[r2SCAN] W3MoGeSi7 (space group Amm2), -1.5% biaxial strain in the (010) plane: calculated energy band gap = 0.00 eV
[rev-vdW-DF2] Ga2B4N5P (space group P3m1, no. 156), in the Al2B4N5P lattice: average nearest-neighbor distance = 1.726 Å, mean Ga-site bond distance (CN = 3) = 1.895 Å
[LDA] CSi7 (space group R3m): volume = 17.1 A^3/atom
[PBE] VMg7 (space group I4/mmm, no. 139), (110) biaxial strain, ε = -1.2%: average DOS within approximately ±0.4 eV of the Fermi level = 0.521 states/eV per atom, largest on-site spin moment = 2.498 μB, strain energy = 0.829 meV atom⁻¹, average in-plane normal stress (+ tensile, − compressive) = -0.507 GPa
[PBEsol] TaSi (space group P63/mmc, no. 194), external pressure of 3 GPa: average DOS within approximately ±0.2 eV of the Fermi level = 0.797 states/eV per atom
[r2SCAN] MnP-type NiSi (space group Pnma): volume = 11.9 A^3/atom; vs observed: volume 12.10 Å³/atom (diffraction)
[r2SCAN] CuCoTa (space group Imma, no. 74): calculated density = 13.08 g/cc, average nearest-neighbor distance = 2.509 Å, length of lattice vector a = 4.712 Å, lattice parameter b = 4.855 Å, unit cell dimension c = 6.738 Å, mean Ta-site bond distance (CN = 16) = 2.832 Å
[PBE] SnGeSe2 (space group Pmc21), +1% biaxial strain in the (001) plane: hole effective mass m_h* harmonically averaged over directions = 0.398 m₀
[PBEsol] NbLiO2 (space group P63/mmc, no. 194), ε_biax = +2% in the (11-20) plane, all other strains zero: min. optical phonon freq. at Γ (imag. as negative) = 59.42 1/cm, average ε_∞ = 8.560, n_∞ (orientational average) = 2.926
[LDA] GaTe, 2D sheet: CBM depth below vacuum = 3.98 eV
[PBEsol] CaZn2P2 (space group P-3m1), -3% uniaxial strain along [0001] (remark: without LO-TO splitting): ω_max(Γ) = 309 1/cm
[PBEsol] TiHf2O6 (space group Immm, no. 71): volume = 10.1 A^3/atom
[PBEsol+SOC] SnCdS2 (space group P4/mmm), +3% uniaxial strain along [100]: average DOS within approximately ±0.2 eV of the Fermi level = 0.189 states/eV per atom, average band velocity magnitude at E_F = 6.482 10⁵ m/s
[r2SCAN] ZrGa (space group P-6m2, no. 187), in the HfZr lattice: average DOS within approximately ±0.2 eV of the Fermi level = 1.192 states/eV per atom, average band velocity magnitude at E_F = 3.458 10⁵ m/s
[PBE] Li2As3 (space group C2/m): mean radius of the first coordination shell around the arsenic site = 2.490 Å
[PET-OMat-S+D3(BJ) (machine-learned potential)] TiSn3S7Se (space group P3m1), -2.4% uniaxial strain along [1-100], other dimensions held: strain energy = 5.304 meV atom⁻¹, σ_uniaxial (tensile > 0) = -3.268 GPa
[r2SCAN] AlSc2InN4 (space group P-4m2, no. 115): elastic constant C33 = 178.0 GPa, elastic constant C44 = 71.85 GPa, VRH Poisson's ratio = 0.348, speed of sound (longitudinal, polycrystalline) = 7.227 km s⁻¹, S-wave velocity of the polycrystalline material = 3.488 km s⁻¹, Θ_D (elastic) = 488.1 K
[PBEsol] TaTiO4 (space group P-4m2, no. 115), external pressure of 16 GPa: (V − V_0)/V_0 = -6.756 %
[PBE] NiPt5Ge3Si (space group Amm2, no. 38): average DOS within approximately ±0.2 eV of the Fermi level = 0.409 states/eV per atom
[PBEsol] Pd2BaSb2 (space group P4/mmm, no. 123), (001) biaxial strain, ε = +1%: volume = 25.0 A^3/atom
[MACE-MPA-0 (machine-learned potential)] FeLaS3 (space group R3m, no. 160), external pressure of 3 GPa (remark: doubtful: it relaxed to a cell whose proportions differ from the given one's by over 8%): volume = 19.5 A^3/atom
[PET-OMAD-S (machine-learned potential)] Ge2SiC (space group Cm): volume = 17.3 A^3/atom
[PBE+D3(BJ)-ATM] AlGaIn2S6 (space group P-6m2, no. 187): bulk modulus = 81 GPa
[PBEsol] Cs2NiO2 (space group I4/mmm), -2.4% biaxial strain in the (001) plane: ε_zz (z normal to the (001) plane) = 1.946 %